| Formula | Space group | Case | Method | Remark | Result | measured |
|---|---|---|---|---|---|---|
| Ga5Al(BO3)6 | P-1, #2 | - | r2SCAN | - | volume 8.5 Å3/atom | - |
| Tb2SnS5 | Pbam | - | r2SCAN | - | volume 21.0 Å3/atom | volume = 20.64 Å³/atom (293 K, diffraction) |
| A15 Mo3Os | - | - | PBE | - | net spin moment 0.00 μ_B/atom | - |
| Ra3BaCo4O12 | Pmm2, #25 | - | r2SCAN+U | the magnetic order is undecided | net spin moment 0.00 μ_B/atom | - |
| YAlF6 | Fm-3m, #225 | - | r2SCAN | - | volume 15.7 Å3/atom | - |
| NaMnTe2 | P312, #149 | - | r2SCAN | - | net spin moment 1.00 μ_B/atom | - |
| NaCuFe2Se4 | I-4, #82 | - | r2SCAN+rVV10 | - | maximum magnetic moment on an individual atom 3.44 Bohr magnetons; J_s 0.00 T; energetic preference for ferromagnetism over the lowest-lying alternative ordering -430 meV per magnetic atom | - |
| GdNbN2 | P63/mmc, #194 | - | PBE | - | G 145.3 GPa; tensile modulus 359 GPa | - |
| LiYS2 | R-3m, #166 | - | r2SCAN | - | calculated density 3.25 g/cm³; energy above the convex hull of competing phases -46 meV atom⁻¹; E_coh 5.02 eV/atom | - |
| KMn2AsTe | I4mm | - | r2SCAN+rVV10 | - | calculated energy gap 0.95 eV | - |
| CaZnSn | P63mc, #186 | - | r2SCAN+rVV10 | - | K_0 55 GPa | - |
| Tl2PtSnS4 | I4/mcm, #140 | - | r2SCAN+rVV10 | - | calculated energy gap 0.60 eV | - |
| Na3IrH4 | I4/mmm, #139 | - | HSE06 | - | calculated lowest direct bandgap 1.73 eV | - |
| LiMgPS4 | I-4, #82 | - | PBE | - | volume 23.3 Å3/atom | - |
| Nb (310) surface | Im-3m, #229 | - | r2SCAN | - | specific surface energy 2.42 J/m^2 | Nb (Im-3m): mean surface energy = 2.1 J/m² (high temperature, near melting point) |
| Cs3PaO4 | C2 | - | r2SCAN | - | volume 24.5 Å3/atom | - |
| Li3Y2As2P | R3m, #160 | - | HSE06 with spin-orbit coupling | - | calculated energy gap 0.14 eV | - |
| LiAgO2 | C2/m, #12 | - | r2SCAN | - | calculated density 5.64 g/cm³; energy above the convex hull of competing phases 44 meV atom⁻¹; E_coh 3.39 eV/atom | - |
| AgFeCl6 | P2/m | element: Fe | r2SCAN+rVV10 | - | site-to-site spread in ⁵⁷Fe isomer shift (δ_max − δ_min) 0.00 mm/s; iron-57 quadrupolar splitting (QS) 0.02 mm/s | - |
| CuMo2O7 | P21, #4 | - | r2SCAN | the magnetic order is undecided | maximum magnetic moment on an individual atom 0.66 Bohr magnetons; J_s 0.10 T; energetic preference for ferromagnetism over the lowest-lying alternative ordering 0.0 meV per magnetic atom | - |
| CrPS4 | C2/m, #12 | - | r2SCAN linear response, Monte Carlo | - | linear-response Néel temperature T_N 54 K | Néel temperature = 37.9 K (by magnetometry, on a single crystal) |
| SmZn3As4 | R3m, #160 | - | r2SCAN | - | volume 23.0 Å3/atom | - |
| Na2PdS2 | Immm, #71 | - | HSEsol | - | net spin moment 0.00 μ_B/atom | - |
| Tm3InB | Pm-3m, #221 | - | r2SCAN | - | volume 24.1 Å3/atom | - |
| Rb2Mn2HCl5 | P4/mmm, #123 | - | r2SCAN+U | - | formation enthalpy -1.64 eV/atom | - |
| Li2ZrTeO6 | R3, #146 | start: r²SCAN | GW (G0W0@r2SCAN) | - | calculated energy gap 5.63 eV | band gap = 4.06 eV |
| PbPt2I6 | I4/mcm, #140 | - | r2SCAN+rVV10 | - | calculated density 6.80 g/cm³; E_coh 2.95 eV/atom | - |
| KLiPO3F | P63 | - | HSE06 | - | net spin moment 0.00 μ_B/atom | - |
| zircon-type ScPO4 | - | - | PBE | - | calculated density 3.58 g/cm³; energy above the convex hull of competing phases -109 meV atom⁻¹; E_coh 6.22 eV/atom | density = 3.7 g/cm³ (tetragonal) |
| YNb3O6 | Immm, #71 | - | r2SCAN | - | calculated density 6.26 g/cm³; energy above the convex hull of competing phases 87 meV atom⁻¹; E_coh 6.95 eV/atom | - |
| Na2Mn3F12 | P312, #149 | - | r2SCAN+U | - | calculated density 3.50 g/cm³; energy above the convex hull of competing phases 36 meV atom⁻¹ | - |
| CaF2 | Fm-3m, #225 | - | r2SCAN0 | - | formation enthalpy -4.33 eV/atom | formation enthalpy = -1228 kJ/mol (fluorite, 298.15 K) |